Simulation summary

## tetragonal Cs₃IO₅ [P4/nmm, #129]
r²SCAN results
theoretical density: 4.99 g cm⁻³
energy above the lowest-energy combination of other phases: 12 meV/atom
crystal binding energy relative to isolated atoms: 3.18 eV per atom

## Pt2Bi3 [P63/mmc]
r²SCAN results
formation energy from the elements: -0.20 eV per atom

## tetragonal ZnZrN₂ [I4̄2d, #122]
r²SCAN results
formation energy from the elements: -1.03 eV per atom

## monoclinic LaSbO [C2/m, #12]
r²SCAN results
theoretical density: 6.43 g cm⁻³
energy above the lowest-energy combination of other phases: 7 meV/atom
crystal binding energy relative to isolated atoms: 5.57 eV per atom
D(E_F): 0.02 per eV per atom

## trigonal BiGeTe₃ [P3̄1m, #162]
HSE06 results
calculated direct band gap: 0.77 eV

## rutile GeO2 [P42/mnm]
HSE06 results
calculated direct band gap: 3.82 eV
calculated band gap with SOC: 3.82 eV
theoretical density: 6.25 g cm⁻³
energy above the lowest-energy combination of other phases: -457 meV/atom
expt.: band gap = 4.68 eV (rutile, 10 K, optical absorption), optical gap = 5.35 eV (rutile, direct-allowed transition), density = 6.239 g/cm³ (tetragonal, 298 K)

## rhombohedral Bi₃ScO₆ [R3̄, #148]
HSE06 results
calculated energy gap: 3.46 eV

## tetragonal ordered Mg₀.₂₅Cd₀.₅Zn₀.₂₅Se [I4̄2m, #121], (102)-oriented surface
r2SCAN+rVV10 results
ionisation energy: 6.11 eV

## CoNi3Si8 [Pm-3m], (111) surface
RPBE results
E_ad of H using RPBE: 0.08 eV

## tetragonal MgMnTe₂ [P4̄m2, #115], (201)-oriented surface
r2SCAN+rVV10 results
surface formation energy: 0.61 J/m²

## rhombohedral GaF₃ (gallium fluoride) [R3̄c, #167], no spin
r²SCAN results
formation energy from the elements: -2.90 eV per atom
expt.: GaF3 (hexagonal, R-3c): formation enthalpy = -1163 kJ/mol

## tetragonal AuInSe₂ [I4̄2m, #121], (001)-oriented surface
r2SCAN+rVV10 results
ionisation energy: 6.22 eV

## orthorhombic ZrRhSi₂ [Pnma, #62]
r²SCAN results
mean atomic volume: 15.2 Å^3/atom

## tetragonal Li₂Ni₂C [P4/mmm, #123]
r2SCAN+rVV10 results
{001} Wulff area fraction: 29.2 %

## CuMg3Hg12S16 [I-43m]
r2SCAN+rVV10 results
formation energy from the elements: -0.45 eV per atom

## C36 MgNi2 [P63/mmc]
r²SCAN results
bulk modulus: 137 GPa

## antiperovskite Ce3AlN [Pm-3m]
r²SCAN results
E_surf for the lowest-energy termination of the most easily formed face: 0.83 J/m²
electron work function for the energetically most favorable surface orientation and termination: 2.60 eV

## hexagonal Cd(SH)Cl [P6₃mc, #186]
r2SCAN+rVV10 results
theoretical density: 3.73 g cm⁻³
energy above the lowest-energy combination of other phases: 48 meV/atom
crystal binding energy relative to isolated atoms: 2.78 eV per atom

## KNdTe4 [P4/nbm]
HSE06 results
formation energy from the elements: -1.13 eV per atom

## hexagonal GaTi₃N₂ [P6₃/mmc, #194]
anisotropic Eliashberg theory in r2SCAN results
anisotropic Eliashberg T_c (r2SCAN): 6.8 K

## skutterudite iridium triarsenide
HSE06 results
calculated energy gap: 0.76 eV

## orthorhombic SnPOF₇ [Pbca, #61]
HSE06 results
calculated direct band gap: 7.03 eV

## Bi4Se5S [C2/m]
r2SCAN+rVV10 results
theoretical density: 7.04 g cm⁻³
energy above the lowest-energy combination of other phases: 86 meV/atom
crystal binding energy relative to isolated atoms: 3.01 eV per atom

## G-phase Zr₆Co₁₆Ge₇, (100)-oriented surface
r²SCAN results
surface formation energy: 2.02 J/m²